First-principles data

Formula & Symmetry & System & Method & Remark & Result & experimental value \\
\hline
ZrNbO$_4$ & P4/mmm, No. 123 & +3.38% shear strain between [110] and [001] & DFT (PBEsol) & - & calculated band gap 0.0 eV & - \\
Na$_3$BrI$_2$ & P$\bar{3}$m1, No. 164 & +2% biaxial strain in the (0001) plane & PBE0@PBE & - & calculated band gap 5.1 eV & - \\
Ni$_2$Ge (dinickel germanide) & Pnma, No. 62 & +0.5% biaxial strain in the (100) plane & PET-MAD-S 1.6 (machine-learned potential) & - & strain energy 0.409 meV/atom; average of the two in-plane principal stresses (tension taken as positive) 1.171 GPa & - \\
B$_2$Te$_5$ & I4/m, No. 87 & - & DFT (PBEsol) & without LO-TO splitting & highest-frequency Γ mode without LO–TO splitting 633 cm-1 & - \\
Ti$_2$SiGe & C2/m, No. 12 & - & DFT (PBEsol) & - & volume per atom 15 Å³/atom & - \\
IrRh & Pmmm, No. 47 & -0.5% uniaxial strain along [001] & PET-MAD-S 1.6 (machine-learned potential) & - & strain energy 0.512 meV/atom; uniaxial stress σ (positive in tension) -2.318 GPa & - \\
YSc2P3 & P4/mmm & - & PET-MAD-S 1.6 (machine-learned potential) & - & volume per atom 20 Å³/atom & - \\
MgF$_2$ (magnesium difluoride) & Imma, No. 74 & started as C2/m & DFT (r2SCAN) & doubtful: it includes the strain energy of another functional's geometry & ΔH$_f$ -3.7 eV/atom & MgF2 (sellaite, P42/mnm): formation enthalpy = -1102 kJ/mol (298 K) \\
K$_2$TaNbO$_6$ & R3m, No. 160 & - & DFT (PBEsol) & - & calculated band gap 2.2 eV & KTa0.5Nb0.5O3 (alloy): band gap = 3.6 eV \\
GeSi$_3$ & Pmn2$_1$, No. 31 & -1.5% biaxial strain in the (010) plane & DFT (PBEsol) & - & minimum optical phonon frequency ω$_{min}$ at the Γ point (imaginary modes negative) 90.95 cm-1 & - \\
TiWO$_5$ & I4mm, No. 107 & at 20 GPa & hybrid DFT (HSE06) & - & calculated band gap 2.3 eV & - \\
Ta$_3$NbTi$_2$C$_6$ & Pm, No. 6 & - & SevenNet-l3i5 (machine-learned potential) & without LO-TO splitting & highest-frequency Γ mode without LO–TO splitting 680 cm-1 & - \\
Mo$_3$Al & Immm, No. 71 & +4.5% shear strain between [010] and [001] & EAM (force field) & - & strain energy 7.693 meV/atom; shear stress 3.345 GPa & - \\
WHfO$_4$ & P$\bar{6}$m2, No. 187 & - & PBE+D3(BJ) & - & ΔH$_f$ -2.3 eV/atom & - \\
WMoO$_6$ & P4mm, No. 99 & - & PET-OMAD-S (machine-learned potential) & - & minimum optical phonon frequency ω$_{min}$ at the Γ point (imaginary modes negative) -161.9 cm-1 & - \\
In2AlAsSb2 & Cm & - & DFT (PBEsol) & - & theoretical density 5.220 g/cm^3; mean nearest-neighbor separation 2.595 Å; cell length a 14.60 Å; b 4.426 Å; c-axis lattice parameter 6.250 Å; angle between the a and c axes of the conventional cell 115.1 degrees & - \\
CaAgO$_2$ & Cmme, No. 67 & +2.4% uniaxial strain along [001] & DFT (PBEsol) & - & volume per atom 13 Å³/atom & - \\
HfZr$_2$CN$_2$ & P3m1, No. 156 & - & LAK & doubtful: it includes the strain energy of another functional's geometry & ΔH$_f$ -1.6 eV/atom & - \\
NbSi$_7$C$_8$ & P3m1, No. 156 & - & PET-OMat-S (machine-learned potential) & without LO-TO splitting & highest-frequency Γ mode without LO–TO splitting 887 cm-1 & - \\
AlGa$_2$N$_3$ & P3m1, No. 156 & - & DFT (PBEsol) & - & calculated lowest direct bandgap 2.121 eV & AlGa2N3 (alloy, P63mc): band gap = 4.09 eV (film, photoluminescence peak) \\
SnGeSe$_2$ & Pmc2$_1$, No. 26 & +0.75% biaxial strain in the (001) plane & DFT (LDA) & - & calculated lowest direct bandgap 0.802 eV & - \\
Na$_4$Hg$_2$SbAs & Amm2, No. 38 & - & DFT (r2SCAN) & - & DOS within ~0.2 eV of E$_F$ 0.304 states/eV per atom & - \\
Fe$_3$CoPt$_3$Ni$_5$ & Pmm2, No. 25 & -2.25% biaxial strain in the (001) plane, other dimensions held & SevenNet-l3i5 (machine-learned potential) & - & strain energy 17.63 meV/atom; average of the two in-plane principal stresses (tension taken as positive) -10.49 GPa & - \\
CoPtAgAl & F$\bar{4}$3m, No. 216 & - & PET-OMat-S (machine-learned potential) & - & elastic constant C$_{11}$ 153.2 GPa; elastic constant C$_{12}$ 153.1 GPa; elastic constant C$_{44}$ 49.77 GPa & - \\
Ti2VCu3 & P3m1 & at 2 GPa & PET-MAD-S 1.6 (machine-learned potential) & - & volume per atom 13 Å³/atom & - \\
RbBiO$_2$ & R$\bar{3}$m, No. 166 & - & mBJ & - & harmonic average of the effective mass of holes over crystal directions 2.148 m₀ & - \\
LaH$_2$Cl & P6/mmm, No. 191 & - & PET-OMAD-S (machine-learned potential) & - & ΔH$_f$ -1.0 eV/atom & - \\
KNaH2 & P4/mmm & +1.5% shear strain between [110] and [001] & BLYP+D3(BJ) & - & minimum optical phonon frequency ω$_{min}$ at the Γ point (imaginary modes negative) 80.89 cm-1 & - \\
Sn$_3$SiO$_8$ & R$\bar{3}$, No. 148 & -0.5% biaxial strain in the (0001) plane & MACE-MPA-0 (machine-learned potential) & - & volume per atom 10 Å³/atom & - \\
WMoS4 & - & sheet & DFT (PBEsol) & - & E$_{vac}$ − E$_{CBM}$ 4.2 eV & - \\
LuTeF & R$\bar{3}$m, No. 166 & - & WC & doubtful: the gap is so narrow that the bands may be inverted & harmonic average of the effective mass of holes over crystal directions 0.237 m₀ & - \\
L11 PtPd & - & - & DFT (PBE) & - & volume per atom 15 Å³/atom & - \\